Calculated properties

- AlInSb2 (R3m, no. 160), Pb substitutional on In, 1 in 7: DFT-PBE a-axis lattice constant 4.556 Å, c 22.53 Å, ⟨d_NN⟩ (dopant site, 4-fold coordination) 2.962 Å, relative variation of the volume per atom 1.799 %
- VNbTa2O10 (Pm, no. 6): DFT-r2SCAN a-axis lattice constant 3.922 Å, b lattice parameter 3.780 Å, c 12.70 Å, angle β between the conventional lattice vectors a and c 90.00 deg
- TaWS3Se (P3m1), P substituting for S (site 1 of 3), 8.33% P: r²SCAN+D3(BJ) a-axis lattice constant 3.285 Å, c 12.41 Å, ⟨d_NN⟩ (dopant site, 3-fold coordination) 2.444 Å, relative variation of the volume per atom 0.210 %
- Sn5Si (P-3m1, no. 164): DFT-PBEsol a-axis lattice constant 4.503 Å, c 22.00 Å
- Sb3GaSe4Te2, sheet: DFT-PBE a-axis lattice constant 4.127 Å, b lattice parameter 6.709 Å, thickness between the outermost atoms 8.048 Å
- Al2CoO4 (Fd-3m, no. 227): DFT-PBEsol a-axis lattice constant 8.084 Å [measured: a = 8.103 Å (spinel, polycrystal)]
- Fe2Co3Ni3 (Pmmm), Mn substituting for Ni (site 3 of 3), 8.33% Mn: DFT-PBE a-axis lattice constant 3.545 Å, b lattice parameter 3.525 Å, c 7.153 Å, ⟨d_NN⟩ (dopant site, 12-fold coordination) 2.539 Å, relative variation of the volume per atom 0.678 %
- NiPdCoFe (Pmmm, no. 47), Cu substitutional on Co, 25% Cu: DFT-PBEsol a-axis lattice constant 3.576 Å, b lattice parameter 3.616 Å, c 3.665 Å, ⟨d_NN⟩ (dopant site, 12-fold coordination) 2.578 Å, relative variation of the volume per atom 0.613 %
- tetragonal Al3Zr: DFT-r2SCAN a-axis lattice constant 3.998 Å, c 17.22 Å [measured: a = 4.011, c = 17.32 Å (Al3Zr type (DO23))]
- NbSiC2 (P3m1, no. 156): DFT-PBEsol a-axis lattice constant 3.200 Å, c 16.42 Å
- PtSeTe (P3m1, no. 156), Sb substitutional on Pt, 16.7% Sb: DFT-PBEsol a-axis lattice constant 3.936 Å, c 5.100 Å, ⟨d_NN⟩ (dopant site, 6-fold coordination) 2.850 Å, relative variation of the volume per atom 4.547 %
- B27-TiB: DFT (LDA) a-axis lattice constant 6.012 Å, b lattice parameter 3.010 Å, c 4.493 Å, crystal density 4.792 g/cm3, average nearest-neighbor distance 2.053 Å, shortest interatomic distance 1.789 Å [measured: a = 6.14, c = 4.57 Å (polycrystal, Debye-Scherrer X-ray powder diffraction, on the paper's own axes), density 4.565 g/cm³ (X-ray density)]
- FeI2 (P-3m1, no. 164), Cr substitutional on Fe, 1 in 8: rev-vdW-DF2 a-axis lattice constant 3.965 Å, c 6.627 Å, ⟨d_NN⟩ (dopant site, 6-fold coordination) 2.766 Å, relative variation of the volume per atom 0.235 %
- Ga2Al2P3Sb (R3m), Te substituting for Sb, 1 in 4: DFT (LDA) a-axis lattice constant 3.956 Å, c 38.68 Å, ⟨d_NN⟩ (dopant site, 4-fold coordination) 2.652 Å, relative variation of the volume per atom -0.006 %
- Nb2AsP (Imm2, no. 44): DFT-PBE a-axis lattice constant 3.385 Å, b lattice parameter 3.434 Å, c 11.61 Å, crystal density 7.180 g/cm3, average nearest-neighbor distance 2.566 Å, shortest interatomic distance 2.538 Å
- NbWSe4 (Pmma), Sb substituting for Se (next to 1 Nb and 2 W), 1 in 16: PBE+D3(BJ) a-axis lattice constant 12.73 Å, b lattice parameter 3.341 Å, c 5.786 Å, ⟨d_NN⟩ (dopant site, 3-fold coordination) 2.816 Å, relative variation of the volume per atom 0.335 %